Computed values

We ran HSE06 hybrid DFT on BiK₃As₆Se₁₂ (P3̄) and found that its computed smallest direct band-gap energy Eg,dir is 2.08 eV. When Ga2MgO4 (spinel, Fd-3m) is measured, the density is 5.298 g/cm³ (X-ray density). When Ga₂MgO₄ (R3m) is calculated with r2SCAN meta-GGA, the calculated density is 5.24 g/cm3 and the cohesive energy of the solid is 5.05 eV atom⁻¹. When La(OH)2Cl (P21/m) is calculated with r2SCAN meta-GGA, the computed smallest direct band-gap energy Eg,dir is 5.16 eV. When IrLi (P-6m2) is measured, the volume is 13.36 Å³/atom (diffraction). We ran r²SCAN+rVV10 on IrLi (P6₃/mmc) and found that its volume per atom is 13.1 Å³/atom. We ran an optimally tuned hybrid (PBE-based) on YBi(PO4)2 (I-4m2) and found that its optimally tuned αSR is 31.6 % and its spatial spread of the Wannier orbital on which the hybrid functional is tuned is 0.86 Å². We ran r²SCAN+rVV10 on half-Heusler PdYbSb and found that its formation energy is -1.04 eV atom⁻¹. We ran VASP (PBEsol with hybrid band edges) on GaAs, doped with 10^18 cm⁻³ Mg, grown at 600 °C with anion share 0.7 and found that its log10 of the free hole concentration p in cm⁻³ is 17.96, its acceptor depth is 0.0203 eV, its log10 of the number of compensating elementary charges per cm³ is 14.71 and its supersaturation Δμ is -0.00842 eV. We ran r2SCAN meta-GGA on Re₂ThSiC (Cmcm) and found that its calculated density is 13.21 g/cm3, its energy relative to competing phases is -29 meV atom⁻¹, its cohesive energy of the solid is 7.12 eV atom⁻¹ and its electronic DOS g(EF) is 0.51 per eV per atom. When the MgF₂ (112̄0) surface (P3̄1m) is calculated with r2SCAN meta-GGA, the surface formation energy is 0.81 J m-2. We ran r2SCAN meta-GGA on the Ta₃TiMg₂O₁₂ (010) surface (Cmm2) and found that its surface formation energy is 0.75 J m-2. We ran r2SCAN meta-GGA on LaIrGa2Si (I4mm) and found that its volume per atom is 19.5 Å³/atom. When ThS (Fm-3m) is calculated with PET-OMat, on slabs that it relaxed and DFT didn't, the weighted surface energy of the Wulff shape (slabs relaxed by MLIP only) is 0.77 J m-2, the A_hkl/A_total of the dominant {hkl} form in the Wulff construction (MLIP-only slab relaxation) is 93 %, the Wulff shape flatness (slabs relaxed with an MLIP only) is 1, the equilibrium morphology elongation from slabs optimized solely with a machine-learned force field is 1 and the sphericity of the equilibrium crystal shape (MLIP-only slab relaxation) is 0.84.